DFT results

crystal; symmetry; system; observed; method; theoretical energy band gap [eV]
CdTe; -; (110)-oriented surface, 9.1 Å thick layer; bulk CdTe (F-43m): band gap = 1.47 eV (300 K); HSE06@PBE; 2.14
Ca4Zr4S7O5; P1, triclinic; -; -; HSE06@PBE; 3.28
Ga; R-3m, rhombohedral; (0001)-oriented surface, 6.1 Å thick layer; bulk Ga (Cmce): band gap = 0 eV (a metal, no gap); rev-vdW-DF2; 0.00
L12 Fe3Pt; Pm-3m, cubic; -; -; revPBE; 0.00
K2AlInTe4; I-42m; -; -; HSEsol; 1.97
MgCdCl2Br2; Cm, monoclinic; -; -; HSE06 hybrid DFT; 4.64
ordered In0.75Al0.25P; P3m1, trigonal; (11-20)-oriented surface, 8.1 Å thick layer; In0.75Al0.25P (alloy, P63mc): band gap = 2.05 eV (nanostructure, 300 K, cathodoluminescence); HSE06@PBE; 2.44
CaV2O6; C2/m, monoclinic; -; -; HSEsol; 4.21